DFT results

Calculations on VFeC (P3m1) (at 4 GPa) with PBEsol yield a lattice constant a of 2.846 Å, a lattice constant c of 4.124 Å, a density of 6.817 g/cm³, a mean distance to the nearest neighbour of 1.920 Å, a shortest distance from V to its first shell of neighbours of 1.991 Å and a longest distance from V to its first shell of neighbours of 1.991 Å.
Calculations on Ba1 Hf2 O6 Sr1 (Fm-3m) with PBE (remark: doubtful) yield a hole mass (harmonic mean over directions) of 1.158 m_e.
With HSE06, we obtain for Ge2 S1 Te1 (Cm) a calculated smallest direct gap of 0.989 eV.
Calculations on H4 Li2 Pd1 (I4/mmm) (-1.5% biaxial strain parallel to (001)) with PBEsol yield an energy relative to the unstrained cell of 1.559 meV/atom and a mean in-plane stress, positive in tension of -1.518 GPa.
Calculations on TiSiN2O (Cc) (+1.2% biaxial strain in the (001) plane) with MACE-MPA-0+D3(BJ) (machine-learned potential) (remark: doubtful: it relaxed to a cell whose proportions differ from the given one's by over 8%; without LO-TO splitting) yield a top optical phonon of 894 cm⁻¹.
Calculations on NaCl-type BaS with PBEsol yield a volume of 32.2 Å³ per atom. As measured, it has a volume of 32.58 Å³/atom (diffraction).
With PBE, we obtain for LaLu2TiO6 (P3m1) a volume of 13.0 Å³ per atom.
With PBEsol, we obtain for Cs2HfCl6 (Fm-3m) (-1.5% biaxial strain in the (110) plane) a density of 4.028 g/cm³, a mean distance to the nearest neighbour of 2.696 Å, a shortest distance from Hf to its first shell of neighbours of 2.436 Å, a longest distance from Hf to its first shell of neighbours of 2.439 Å and a strain normal to the (110) plane of 1.202 %. Measurements on unstrained Cs2HfCl6 (Fm-3m) find a density of 3.9 g/cm³ (single crystal).
With PET-OMAD-S (machine-learned potential), we obtain for Hf1 O8 Zr3 (P4/mmm) (under 5 GPa) a volume of 10.5 Å³ per atom.
Calculations on Ba3HfTi2O9 (P4/mmm) (-1% uniaxial strain along [001]) with PBE yield a mean transverse strain of 0.245 %.
Calculations on SnN (Fm-3m) with MACE-MPA-0 (machine-learned potential) yield a bulk modulus of 155 GPa.
Calculations on RuNiCu2 (P4/mmm) with LAK (remark: doubtful) yield an energy of formation of 0.18 eV per atom.
With PBE+D3(BJ), we obtain for S1 Se1 Zr1 (P-3m1) (remark: doubtful) a static permittivity of 45.6.
With MACE-MPA-0 (machine-learned potential), we obtain for Hf7 O16 Sr2 (R-3) (-1.5% biaxial strain parallel to (0001)) an energy relative to the unstrained cell of 5.994 meV/atom and a mean in-plane stress, positive in tension of -5.125 GPa.
With PBEsol, we obtain for Bi1 Hf1 K1 O6 Sr1 (F-43m) (+0.75% biaxial strain parallel to (001)) an energy relative to the unstrained cell of 1.577 meV/atom and a mean in-plane stress, positive in tension of 2.589 GPa.
Calculations on Ge1 Mn3 (Pm-3m) with BLYP yield a calculated band gap of 0.00 eV. As measured, Ge1 Mn3 (phase not stated) has a band gap of 0 eV (a metal, no gap).
With r2SCAN, we obtain for Co3 Ni2 Si10 (C2/m) a density of states within about 0.4 eV of the Fermi level of 0.206 states/eV per atom.
With PBE, we obtain for BaZrIr6Si4 (P6/mmm) a density of states within about 0.4 eV of the Fermi level of 0.401 states/eV per atom.
Calculations on InTe-I with PBEsol yield an elastic constant C44 of 18.05 GPa, a Poisson's ratio (Hill average) of 0.234, a longitudinal speed of sound in a polycrystal of 2.711 km/s, a transverse speed of sound in a polycrystal of 1.598 km/s and an elastic Debye temperature of 168.8 K. When InTe (I4/mcm) is measured, the Debye temperature is 169 K (single crystal, calorimetric, T^3 term of the specific heat).
With PBE, we obtain for Be3Sn (P-6m2) (remark: doubtful: it includes the strain energy of another functional's geometry) an energy of formation of 0.77 eV per atom.
Calculations on t-ZrO2 with GW (G0W0@PBE) yield a calculated smallest direct gap of 5.691 eV. Experimentally, ZrO2 (tetragonal, P42/nmc) has a smallest direct gap of 5.87 eV (film, nanostructure, 5 nm layers in Al2O3 nanolaminate, Al2O3 absorption subtracted, optical transmission and reflection).
With PBEsol, we obtain for Cu3 Nb1 O4 (P-43m) a lowest optical phonon at the zone centre (negative if imaginary) of -71.02 cm⁻¹.
With PBEsol, we obtain for InAl2 (I4/mmm) a density of states within about 0.2 eV of the Fermi level of 0.389 states/eV per atom and a mean Fermi velocity of 12.64 10⁵ m/s.
Calculations on As1 Ga2 P1 (P3m1) with GFN1-xTB (tight binding) yield a bulk modulus of 63 GPa.